formula & symmetry & system & theory & remark & result & measured \\
\hline
monoclinic BaGaTaO$_5$ & C2/c, monoclinic & substitutional phosphorus impurity at the oxygen site (site 1 of 3), 1 in every 20 substituted & r2SCAN+D3(BJ)-ATM & - & theoretical maximum gap around the Fermi energy 1.452 eV; theoretical HOMO-LUMO energy gap ΔE$_{HL}$ 1.452 eV & - \\
Cu$_2$SnCl$_6$ & - & substitutional palladium impurity at the copper site in a sheet, 1 in every 8 substituted & HSE12s & doubtful & theoretical maximum gap around the Fermi energy 2.118 eV & - \\
orthorhombic ordered YSc$_{0.75}$In$_{0.25}$N$_2$ & Imm2, orthorhombic & substitutional strontium impurity at the yttrium site (site 2 of 4), 1 in every 8 substituted & HSE06 & doubtful: the cells may differ in a second way, such as a distortion that only some of them made, so their differences needn't come from the stated change & theoretical maximum gap around the Fermi energy 1.415 eV; theoretical HOMO-LUMO energy gap ΔE$_{HL}$ 0.000 eV & - \\
monoclinic Ga$_3$Al$_4$N$_7$ & C2/m, monoclinic & - & HSE06 & - & theoretical maximum gap around the Fermi energy 3.555 eV; theoretical HOMO-LUMO energy gap ΔE$_{HL}$ 3.555 eV & - \\
rhombohedral LiLuC$_2$O$_6$ & R-3, rhombohedral & substitutional barium impurity at the lutetium site, 1 in every 4 substituted & optB88-vdW & - & theoretical maximum gap around the Fermi energy 4.625 eV; theoretical HOMO-LUMO energy gap ΔE$_{HL}$ 0.000 eV & - \\
tetragonal Tl$_2$SeBr$_6$ & I4/m, tetragonal & neutral selenium vacancy, calculated in a cell of 36 atoms & TPSSh & - & theoretical maximum gap around the Fermi energy 1.793 eV; theoretical HOMO-LUMO energy gap ΔE$_{HL}$ 1.793 eV & - \\
chalcopyrite ZnSiP$_2$ & I-42d, tetragonal & substitutional platinum impurity at the zinc site, Pt doping level: 25% & DSH & - & theoretical maximum gap around the Fermi energy 0.928 eV; theoretical HOMO-LUMO energy gap ΔE$_{HL}$ 0.000 eV; highest spin moment of any atom 0.000 Bohr magnetons & undoped ZnSiP2 (I-42d): band gap 2.07 eV (experimental pseudodirect gap quoted from Landolt-Börnstein) \\
orthorhombic ZnSiN2 & Pna21 & - & HSE12 & - & theoretical maximum gap around the Fermi energy 5.324 eV; theoretical HOMO-LUMO energy gap ΔE$_{HL}$ 5.324 eV & - \\
orthorhombic BiGaO$_3$ & Pmc2$_1$, orthorhombic & substitutional tin impurity at the bismuth site, 1 in every 6 substituted & HSE06 & doubtful & theoretical maximum gap around the Fermi energy 1.307 eV & - \\
monoclinic ScInTe$_3$ & Cc, monoclinic & substitutional manganese impurity at the scandium site, 1 in every 6 substituted & r2SCAN+rVV10 & doubtful: the moment doesn't fit the electron count, so bands are partly filled on this k-mesh & theoretical maximum gap around the Fermi energy 0.651 eV; theoretical HOMO-LUMO energy gap ΔE$_{HL}$ 0.000 eV & - \\
tetragonal KCuO & I4/mmm, tetragonal & substitutional thallium impurity at the potassium site, 1 in every 12 substituted & B1WC & - & theoretical maximum gap around the Fermi energy 2.779 eV; theoretical HOMO-LUMO energy gap ΔE$_{HL}$ 2.779 eV & - \\
orthorhombic Zn$_3$V$_2$O$_8$ & Cmce, orthorhombic & substitutional carbon impurity at the zinc site (site 2 of 2), 1 in every 6 substituted & LDA+U & - & theoretical maximum gap around the Fermi energy 1.488 eV; theoretical HOMO-LUMO energy gap ΔE$_{HL}$ 1.175 eV & undoped Zn3V2O8 (Cmce): band gap 2.96 eV (powder, UV-vis absorption edge with integrating sphere) \\